Computed values

crystal & symmetry & case & observed & method & remark & result \\
\hline
InAlSe₂ & C2/c, #15 & - & - & DFT-PBEsol & - & a 10.10 Å; unit-cell parameter b 8.109 Å; lattice constant c 6.174 Å; D_calc 4.947 g/cm³; mean nearest-neighbor separation 2.589 Å; ∠(a, c) of the conventional cell 127.3 ° \\
Y₂HfInN & P4/mmm, #123 & - & - & TM & - & atomic volume 20 Å3/atom \\
CdHg₃TeSe₃ & Cm, #8 & - & - & DFT-r2SCAN & - & enthalpy of formation -0.3 eV per atom \\
Na₂Ga₂OSe₃ & C2, #5 & -1% [010] uniaxial strain & - & DFT-r2SCAN & - & a 10.51 Å; unit-cell parameter b 6.321 Å; lattice constant c 6.138 Å; D_calc 4.088 g/cm³; mean nearest-neighbor separation 2.196 Å; shortest Se nearest-neighbour distance 2.392 Å \\
ScInZr2C4 & Cmmm & - & - & MACE-MPA-0 (machine-learned potential) & - & shear modulus (VRH average) 72.61 GPa; polycrystalline Young's modulus (Hill) 188.6 GPa; polycrystalline Poisson's ratio ν (Hill average) 0.298; longitudinal acoustic velocity (polycrystalline average) 6.449 km s⁻¹; transverse elastic wave velocity in the polycrystal 3.457 km s⁻¹; elastic Debye temperature θD 484.7 K \\
SrSnSb₂O₈ & C2/m, #12 & - & - & WC & doubtful: it includes the strain energy of another functional's geometry & enthalpy of formation -1.6 eV per atom \\
CdZnSeTe & I2₁2₁2₁, #24 & at 8 GPa & - & DFT-HSE06 & - & minimum optical phonon frequency ω_min at the Γ point (imaginary modes negative) 28.09 cm-1 \\
Tl₂SCl₆ & Fm3̄m, #225 & - & - & DFT (LDA) & - & atomic volume 23 Å3/atom \\
Li₄HCl₂Br & P2/m, #10 & - & - & vdW-DF-cx & - & me* 0.47 m0 \\
BaAl₂PtAu & I4mm, #107 & - & - & r²SCAN+SOC & - & enthalpy of formation -0.8 eV per atom \\
SiSn & Cm, #8 & - & - & DFT-r2SCAN & - & atomic volume 27 Å3/atom \\
CaGa₂SiP₄ & I4̄2m, #121 & - & - & DFT-r2SCAN & doubtful & mean electronic dielectric constant ε∞ 9.423; long-wavelength index of refraction (isotropic average) 3.070 \\
NiRh₄Al₅ & P4/m, #83 & - & - & DFT-PBEsol & - & enthalpy of formation -1.0 eV per atom \\
CdSe & R3̄m, #166 & - & - & r²SCAN+rVV10 & without LO-TO splitting & highest Γ-point phonon frequency 209 cm-1 \\
Ba₂MnZn₂P₂O₂ & I4/mmm, #139 & using the Ba₂MnZn₂As₂O₂ cell parameters & - & DFT-r2SCAN & - & calculated band gap 0.0 eV \\
MgGe₂ & R3̄m, #166 & - & - & DFT-r2SCAN & - & bulk elastic modulus 59 GPa \\
MgBi₂O₆ & C2/m, #12 & - & - & HLE16 & - & me* 0.45 m0 \\
Sc2InBN4 & Pm & - & - & WC & - & enthalpy of formation -1.1 eV per atom \\
macedonite (PbTiO₃) & - & ε_biax = +2% in the (110) plane & unstrained PbTiO3 (P4mm): volume = 12.68 Å³/atom (298 K, diffraction) & DFT-PBEsol & - & atomic volume 13 Å3/atom \\
Cu₂CdGeSeTe₃ & Cm, #8 & biaxially strained by +1.5% in the (001) plane, cell otherwise fixed & - & SG4 & - & density of states N(E) averaged over approximately EF ± 0.2 eV 0.056 states/eV per atom; strain-induced change in total energy 4.174 meV atom⁻¹; mean in-plane normal stress in the tension-positive convention 1.714 GPa \\
Ta2NbSi2C5 & P3m1 & - & - & DFT-HSE06 & - & enthalpy of formation 0.0 eV per atom \\
CdPdNiIn & F4̄3m, #216 & - & - & DFT-PBEsol & - & atomic volume 16 Å3/atom \\
Ti₂BN & Cmcm, #63 & strained +0.75% in shear between [100] and [010] & - & DFT-r2SCAN & - & mean nearest-neighbor separation 1.954 Å; shortest Ti nearest-neighbour distance 2.002 Å; maximum distance from Ti to its first-shell neighbors 2.174 Å \\
Ba2Zn3 & P-3m1 & - & - & DFT-PBEsol & - & single-crystal elastic constant C33 33.11 GPa; single-crystal elastic constant C44 3.82 GPa; free-carrier plasma energy averaged over all directions 3.523 eV; intraband plasma energy for polarisation parallel to the basal plane 3.912 eV; direction-averaged ρλ 20.02 10⁻¹⁶ Ω m²; (ρλ)_ab 18.11 10⁻¹⁶ Ω m² \\